DFT results

[DFT-PBE] Sr2H3I (P-3m1), +1% [1-100] uniaxial strain: lattice constant a = 4.276 angstrom, cell length c = 7.708 angstrom, mass density = 4.182 g cm⁻³, average nearest-neighbor distance ⟨dNN⟩ = 2.676 angstrom, minimum distance from Sr to its nearest neighbors = 2.469 angstrom, maximum distance from Sr to its first-shell neighbors = 2.484 angstrom; vs measured: unstrained Sr2H3I (P-3m1): a = 4.26, c = 7.749 Å
[DFT-PBEsol] W3MoO12 (P4/mmm): lattice constant a = 7.608 angstrom, cell length c = 3.804 angstrom, mass density = 6.332 g cm⁻³, average nearest-neighbor distance ⟨dNN⟩ = 1.900 angstrom
[rev-vdW-DF2] CrNiAs2Se6 (C2), at 8 GPa: lattice constant a = 6.323 angstrom, cell length b = 10.85 angstrom, cell length c = 5.920 angstrom, mass density = 6.356 g cm⁻³, average nearest-neighbor distance ⟨dNN⟩ = 2.408 angstrom, minimum distance from Ni to its nearest neighbors = 2.366 angstrom
[DFT-PBE] CrTi10Sb5 (I422): lattice constant a = 10.51 angstrom, cell length c = 5.266 angstrom
[DFT-PBE] cubic perovskite lead metastannate, at 9 GPa: lattice constant a = 4.042 angstrom, mass density = 9.400 g cm⁻³, average nearest-neighbor distance ⟨dNN⟩ = 2.189 angstrom, minimum distance from Sn to its nearest neighbors = 2.021 angstrom, maximum distance from Sn to its first-shell neighbors = 2.021 angstrom, relative volume variation = -5.197 %; vs measured: PbSnO3 (phase not stated) at ambient pressure: density = 8.1 g/cm³
[DFT-PBEsol] Cu7Ir (P4/mmm), +0.75% [110] uniaxial strain: lattice constant a = 3.646 angstrom, cell length c = 7.142 angstrom, mass density = 11.14 g cm⁻³, average nearest-neighbor distance ⟨dNN⟩ = 2.532 angstrom, minimum distance from Ir to its nearest neighbors = 2.570 angstrom, maximum distance from Ir to its first-shell neighbors = 2.586 angstrom
[PBE+D3(BJ)] Sn3S4Se2 (P3m1), +3.6% biaxial strain in the (0001) plane: lattice constant a = 3.855 angstrom, cell length c = 16.86 angstrom, mass density = 4.915 g cm⁻³, average nearest-neighbor distance ⟨dNN⟩ = 2.657 angstrom, minimum distance from S to its nearest neighbors = 2.631 angstrom, maximum distance from S to its first-shell neighbors = 2.643 angstrom
[DFT-PBEsol] ZrTe2 (zirconium ditelluride), sheet: lattice constant a = 3.866 angstrom, average nearest-neighbor distance ⟨dNN⟩ = 2.877 angstrom, out-of-plane distance between the outermost atoms = 3.630 angstrom, minimum distance from Te to its nearest neighbors = 2.877 angstrom, maximum distance from Te to its first-shell neighbors = 2.877 angstrom
[PBE+U] FeCrNa2O4 (Imma): lattice constant a = 6.218 angstrom, cell length b = 6.240 angstrom, cell length c = 8.804 angstrom
[DFT-PBEsol] ZnHgSeTe (P2), (001) plane strained biaxially by -3%: lattice constant a = 7.105 angstrom, cell length b = 4.154 angstrom, cell length c = 9.895 angstrom, mass density = 8.060 g cm⁻³, average nearest-neighbor distance ⟨dNN⟩ = 2.540 angstrom, minimum distance from Zn to its nearest neighbors = 2.400 angstrom
[DFT-PBE] high quartz (silica), (11-20) plane strained biaxially by -0.8%: lattice constant a = 5.087 angstrom, cell length c = 5.543 angstrom, mass density = 2.390 g cm⁻³, average nearest-neighbor distance ⟨dNN⟩ = 1.620 angstrom, minimum distance from Si to its nearest neighbors = 1.619 angstrom, maximum distance from Si to its first-shell neighbors = 1.622 angstrom; vs measured: unstrained SiO2 (β-quartz, P6222): a = 5.01, c = 5.47 Å, density = 2.53 g/cm³ (high-temperature phase)
[DFT-PBEsol] ZnSnTe2 (R-3m), at 1 GPa: lattice constant a = 4.167 angstrom, cell length c = 20.62 angstrom, mass density = 7.059 g cm⁻³, average nearest-neighbor distance ⟨dNN⟩ = 2.905 angstrom, minimum distance from Te to its nearest neighbors = 2.849 angstrom, maximum distance from Te to its first-shell neighbors = 3.072 angstrom
[DFT-PBE] AlNi4Y16Mg3 (R3m): lattice constant a = 9.631 angstrom, cell length c = 23.46 angstrom
[PBE+U] Mg2FeNbO6 (P21/m): lattice constant a = 5.207 angstrom, cell length b = 7.625 angstrom, cell length c = 5.397 angstrom, interaxial angle β in the conventional cell = 90.30 degrees
[DFT-PBEsol] MoNb2TiN4 (P-3m1): lattice constant a = 2.896 angstrom, cell length c = 11.19 angstrom, mass density = 7.875 g cm⁻³, average nearest-neighbor distance ⟨dNN⟩ = 2.175 angstrom, minimum distance from Nb to its nearest neighbors = 2.190 angstrom, maximum distance from Nb to its first-shell neighbors = 2.193 angstrom
[DFT-PBE] 4H-zinc sulfide, (0001) plane strained biaxially by +0.8%: lattice constant a = 3.883 angstrom, cell length c = 12.55 angstrom, mass density = 3.949 g cm⁻³, average nearest-neighbor distance ⟨dNN⟩ = 2.365 angstrom, minimum distance from S to its nearest neighbors = 2.362 angstrom, maximum distance from S to its first-shell neighbors = 2.372 angstrom; vs measured: unstrained ZnS (4H, P63mc): a = 3.82, c = 12.48 Å; unstrained ZnS (β, hexagonal 6mm, P63mc): density = 4.1 g/cm³ (single crystal)
[DFT-PBEsol] Al4Cu (Ccce), at 10 GPa: lattice constant a = 5.331 angstrom, cell length b = 10.53 angstrom, cell length c = 5.337 angstrom, mass density = 3.802 g cm⁻³, average nearest-neighbor distance ⟨dNN⟩ = 2.371 angstrom, minimum distance from Al to its nearest neighbors = 2.371 angstrom
[DFT (LDA)] Mo2Sr3O9 (R-3c), at 6 GPa: lattice constant a = 9.414 angstrom, cell length c = 12.95 angstrom, mass density = 6.002 g cm⁻³, average nearest-neighbor distance ⟨dNN⟩ = 2.017 angstrom, minimum distance from Mo to its nearest neighbors = 1.785 angstrom, maximum distance from Mo to its first-shell neighbors = 1.785 angstrom
[DFT-PBE] Al3GaIn2N6 (P31m), +2.4% [0001] uniaxial strain: lattice constant a = 5.662 angstrom, cell length c = 5.487 angstrom, mass density = 5.061 g cm⁻³, average nearest-neighbor distance ⟨dNN⟩ = 1.965 angstrom, minimum distance from N to its nearest neighbors = 1.909 angstrom, maximum distance from N to its first-shell neighbors = 2.215 angstrom
[DFT (r2SCAN)] beta-LiAl (Fd-3m), at 5 GPa: lattice constant a = 6.155 angstrom, mass density = 1.933 g cm⁻³, average nearest-neighbor distance ⟨dNN⟩ = 2.665 angstrom, minimum distance from Al to its nearest neighbors = 2.665 angstrom, maximum distance from Al to its first-shell neighbors = 2.665 angstrom, relative volume variation = -8.010 %; vs measured: LiAl (δ, cubic, Fd-3m) at ambient pressure: density = 1.725 g/cm³; LiAl (Fd-3m) at ambient pressure: a = 6.36 Å
[DFT-PBEsol] PtAsF, sheet: lattice constant a = 3.409 angstrom, average nearest-neighbor distance ⟨dNN⟩ = 2.332 angstrom, out-of-plane distance between the outermost atoms = 2.553 angstrom, minimum distance from Pt to its nearest neighbors = 2.303 angstrom, maximum distance from Pt to its first-shell neighbors = 2.391 angstrom
[rev-vdW-DF2] PdSeS (Pca2_1), (010) plane strained biaxially by +3%: lattice constant a = 5.855 angstrom, cell length b = 6.726 angstrom, cell length c = 5.946 angstrom, mass density = 6.168 g cm⁻³, average nearest-neighbor distance ⟨dNN⟩ = 2.316 angstrom, minimum distance from S to its nearest neighbors = 2.267 angstrom
[DFT-PBE] MgZnSSe (Pmm2): lattice constant a = 4.017 angstrom, cell length b = 4.052 angstrom, cell length c = 5.724 angstrom, mass density = 3.577 g cm⁻³, average nearest-neighbor distance ⟨dNN⟩ = 2.433 angstrom
[DFT-PBEsol] TaYBa2F12 (C222), +2% [010] uniaxial strain: lattice constant a = 7.690 angstrom, cell length b = 11.61 angstrom, cell length c = 5.483 angstrom, mass density = 5.239 g cm⁻³, average nearest-neighbor distance ⟨dNN⟩ = 2.138 angstrom, minimum distance from Ba to its nearest neighbors = 2.615 angstrom